{"formula": "cubic intermetallic PdNiZnIn", "sg": "No. 216", "case": "(110) surface plane, 8.7 Å film", "xc": "MACE-MPA-0 (machine-learned potential)", "specific surface energy [J m-2]": 0.91}
{"formula": "trigonal Na2SO3", "sg": "No. 147", "case": "neutral vacancy on the Na sublattice (site 1 of 3), 36-atom cell", "xc": "DFT-r2SCAN", "calculated maximum gap around the Fermi energy [eV]": 5.318, "calculated highest occupied to lowest unoccupied eigenvalue gap [eV]": 0.000}
{"formula": "monoclinic intermetallic Mg2ScCu", "sg": "No. 12", "case": "Cd on the Mg site (12-fold site), 1 in 16", "xc": "MACE-MPA-0 (machine-learned potential)", "substitution energy [eV]": -0.45}
{"formula": "trigonal intermetallic Ni2In3", "sg": "No. 164", "case": "Er on the In site (11-fold site), 1 in 18", "xc": "MACE-MPA-0 (machine-learned potential)", "substitution energy [eV]": -0.46}
{"formula": "tetragonal V5Sb4 (vanadium antimonide)", "sg": "No. 87", "case": "W on the vanadium site (12-fold site), 1 in 15", "xc": "HSE12s", "near-Fermi-level density of states (DOS, window half-width ≈ 0.4 eV) [states/eV per atom]": 0.445}
{"formula": "trigonal ZrHf3S7Te", "sg": "No. 156", "case": "Ta on the Zr site, 1 in 4", "xc": "rVV10", "substitution energy [eV]": 1.70}
{"formula": "Ga7P3As2Sb2", "sg": "P1", "case": "neutral Sb vacancy (site 1 of 2), 28-atom cell", "xc": "DFT-r2SCAN", "mean outward displacement of first-shell atoms from the defect site [Å]": -0.224, "maximum host-atom displacement [Å]": 0.523}
{"formula": "Ca5In", "sg": "P4/mmm", "case": "Pb substituting for In, 1 in 4", "xc": "DFT (LDA)", "remark": "doubtful", "substitution energy [eV]": -0.34}
{"formula": "orthorhombic ordered Ge0.5625Si0.4375", "sg": "No. 25", "case": "neutral vacancy on the Ge sublattice (site 6 of 9), 32-atom cell", "xc": "DFT-HSE06", "calculated highest occupied to lowest unoccupied eigenvalue gap [eV]": 0.000}
{"formula": "tetragonal TlHF2", "sg": "No. 140", "case": "(100) surface plane, 8.8 Å film", "xc": "PET-MAD-S 1.6 (machine-learned potential)", "specific surface energy [J m-2]": 0.19}
{"formula": "monoclinic intermetallic LaAu2ZnAl2", "sg": "No. 12", "case": "Cd on the Au site, 1 in 8", "xc": "DFT-r2SCAN", "near-Fermi-level density of states (DOS, window half-width ≈ 0.4 eV) [states/eV per atom]": 0.422}
{"formula": "orthorhombic CuSiO3", "sg": "No. 51", "case": "Cd on the Cu site, 1 in 8", "xc": "optB88-vdW+U", "remark": "not the ground state", "calculated maximum gap around the Fermi energy [eV]": 2.028, "calculated highest occupied to lowest unoccupied eigenvalue gap [eV]": 2.028, "observed": "undoped CuSiO3 (dehydrated dioptase, R-3): band gap 3.52 eV (powder, 300 K, UV-VIS reflectance)"}